DFT results

FeAsO4 (Cc) by r2SCAN+U → theoretical minimum direct band gap 3.42 eV
Ga1 Rh1 Zr1 (P-62m) by r²SCAN → V/N 17 Å³ per atom
Co1 Mo1 O6 Sr2 (C2/m) by PBE+U → enthalpy of formation -2.4 eV atom⁻¹; vs experimental value: Co1 Mo1 O6 Sr2 (I4/m): formation enthalpy = -2423 kJ/mol (powder, 298.15 K, drop solution calorimetry)
vanadium(III) oxyfluoride (Pmn21) by r2SCAN+rVV10 → V/N 11 Å³ per atom
nickel diphosphide (I4/mmm) by HSE06 → theoretical Eg 0.7 eV; vs experimental value: NiP2 (monoclinic, C2/c): band gap = 0.5 eV (polycrystal, thermal gap, extrapolated to 0 K, resistivity versus temperature)
K2S3 (Cmc21) by GGA-PBE → V/N 28 Å³ per atom; vs experimental value: volume = 27.08 Å³/atom (diffraction)
Ba2SrY4O9 (R3c) by BEEF-vdW → ρ 5.22 g/cm³
Bi1 O3 V1 (Cc) by PBE+U (remark: the magnetic order is undecided) → total magnetic moment per atom 0.4 μB per atom
In1 Mn1 Ni4 (P4/mmm) by r²SCAN → ρ 9.04 g/cm³, energy relative to competing phases 114 meV atom⁻¹, E_coh 4.14 eV atom⁻¹, DOS at EF 0.90 per eV per atom
Ag1 Bi1 O1 S1 (P4/nmm) by HSE06 → theoretical Eg 1.4 eV; vs experimental value: band gap = 1.5 eV (tetragonal ZrSiCuAs type, powder, diffuse reflectance UV-Vis)
B2 Ba3 Hf3 O12 (P-62m) by HSE06 → theoretical Eg 5.3 eV
Ag1 Au1 Cl6 Cs2 (I4cm) by r2SCAN+rVV10 → ρ 4.44 g/cm³, energy relative to competing phases 79 meV atom⁻¹, E_coh 2.94 eV atom⁻¹